Within SevenNet-0 (machine-learned potential), Si3GeSn2 (space group Imm2) is found to have a volume of 25 A^3/atom.
Within MACE-MPA-0 (machine-learned potential), CsTlGe2Cl6 (space group P4/mmm, tetragonal) is found to have a volume of 30 A^3/atom.
Within PBE, NaLiTa2O6 (space group R32, rhombohedral) is found to have a volume of 12 A^3/atom.
LuTaO4 (space group P2/c, monoclinic) (+0.75% uniaxial strain along [100]) was studied in PBE (remark: doubtful: this method may have relaxed the cell to another structure than the given one), where its volume equals 13 A^3/atom. Experimentally, unstrained LuTaO4 (P2/c) has a volume of 11.92 Å³/atom (diffraction).
Within PBEsol, MgHf (space group R-3m) is found to have a volume of 21 A^3/atom.
Zn3SSeTe (space group P3m1) (-0.5% biaxial strain in the (0001) plane) was studied in PBEsol, where its volume equals 23 A^3/atom.
Within PBE+D3(BJ), 6R-TaS2 (started as R3m (form 2)) is found to have a volume of 18 A^3/atom. Measurements on TaS2 (Fmm2) find a volume of 35.06 Å³/atom (diffraction).
Within PET-OMAD-S (machine-learned potential), CuAu-type CuInTe2 is found to have a volume of 30 A^3/atom. Experimentally, CuInTe2 (I-42d) has a volume of 29.33 Å³/atom (diffraction).
Within GFN1-xTB (tight binding), Ga4NAs3 (space group Cmmm, orthorhombic) (at 8 GPa) is found to have a volume of 16 A^3/atom.
CoAl5 (space group R-3c) was studied in PBEsol, where its volume equals 14 A^3/atom.
Within PET-OMat-S (machine-learned potential), ReMnAl2Ge2 (space group P-4m2) is found to have a volume of 16 A^3/atom.
HgSn2ZnO4 (space group P4mm, tetragonal) was studied in optB88-vdW, where its volume equals 18 A^3/atom.
Ga3Al2P3As2 (space group R3m, rhombohedral) was studied in GFN1-xTB (tight binding), where its volume equals 22 A^3/atom.
Within PBEsol, InGaAl2N4 (space group I-4, tetragonal) (at 5 GPa) is found to have a volume of 11 A^3/atom.
Within PBEsol, half-Heusler TiPtSn (space group F-43m) is found to have a volume of 19 A^3/atom. Experiment gives it a volume of 19.48 Å³/atom (diffraction).
Within r²SCAN+D3(BJ), W3ReS8 (space group Pmm2, orthorhombic) is found to have a volume of 18 A^3/atom.